According to HSEsol, Pb3HfTi2O9 (P4/mmm) has a calculated Eg (direct) of 2.896 eV.
At the GLLB-SC level, InB7N8 (Amm2) shows a calculated Eg (direct) of 2.433 eV.
At the PBE+D3(BJ) level, PbGeBr6 (P312) shows a calculated Eg (direct) of 1.204 eV.
According to GGA-PBEsol, a two-dimensional structure of Hf2ZrS6 (biaxial in-plane strain ε = +0.75%) has a calculated Eg (direct) of 1.230 eV.
According to GGA-PBEsol, Cd6Se5Te (Cm) (-1.6% biaxial strain parallel to (100)) has a calculated Eg (direct) of 0.513 eV.
At the GGA-PBE level, Sc2InGaO6 (R3) (-1.5% biaxial strain in the (10-10) plane) shows a calculated Eg (direct) of 3.210 eV.
At the GGA-PBE level, SnGe3Se4 (Pm) shows a calculated Eg (direct) of 0.827 eV.
According to HSE06@PBE, Al8P3As5 (Cm) (Cm-type order, 33% pairs of dissimilar atoms) has a calculated Eg (direct) of 2.121 eV.
According to GGA-PBEsol, a two-dimensional structure of tin(IV) selenide (biaxial in-plane strain ε = +2.4%) has a calculated Eg (direct) of 1.051 eV.
According to HSE06@PBE, zinc-blende InP (F-43m) (-1% biaxial strain in the (001) plane) has a calculated Eg (direct) of 1.101 eV. When unstrained InP (zincblende, F-43m) is measured, the band gap is 1.34 eV (300 K, direct).
According to HSE06@PBE, c-zirconium oxide (at p = 3 GPa) has a calculated Eg (direct) of 5.638 eV. As measured, ZrO2 (monoclinic, P21/c) at ambient pressure has a smallest direct gap of 5.3 eV (electron energy loss spectroscopy).
At the HSE06 level, SnPtS2Se2 (Imm2) shows a calculated Eg (direct) of 1.361 eV.
According to GGA-PBEsol, InGa2PAs2 (P3m1) (remark: doubtful: the gap is so narrow that the bands may be crossed or inverted) has a calculated Eg (direct) of 0.025 eV.
At the HSE06@PBE level, lanthanum oxychloride (P4/nmm) shows a calculated Eg (direct) of 6.183 eV.
At the GGA-PBEsol level, Sc5AlN6 (C2/m) (-1% [100] uniaxial strain) (remark: doubtful: the gap is so narrow that the bands may be crossed or inverted) shows a calculated Eg (direct) of 0.649 eV.
According to HSE06@PBE, KLiAu2S2 (Amm2) (-0.8% biaxial strain in the (001) plane) has a calculated Eg (direct) of 3.014 eV.
At the HSE06 level, SrSc2TiO6 (R32) shows a calculated Eg (direct) of 3.616 eV.
At the GLLB-SC level, Ge2P2Te5 (P-3m1) shows a calculated Eg (direct) of 0.455 eV.
According to HSE06@PBE, Al4Sb3As (Amm2) has a calculated Eg (direct) of 1.004 eV.
According to GGA-PBEsol, lanthanum tantalate (I-4m2) has a calculated Eg (direct) of 2.964 eV.
At the GGA-PBEsol level, ScPb2NbO6 (P4/mmm) shows a calculated Eg (direct) of 1.393 eV. In experiments on ScPb2NbO6 (alloy, Pm-3m), the band gap is 3.2 eV (optical absorption edge).
According to GW (G₀W₀@PBE), lithium nitride (P6/mmm) (-1% biaxial strain parallel to (0001)) has a calculated Eg (direct) of 1.972 eV.
According to GW (G₀W₀@PBE), SnSi2GeO8 (P-1) has a calculated Eg (direct) of 4.821 eV.
At the PBE0@PBE level, zinc aluminate spinel (Fd-3m) shows a calculated Eg (direct) of 6.428 eV.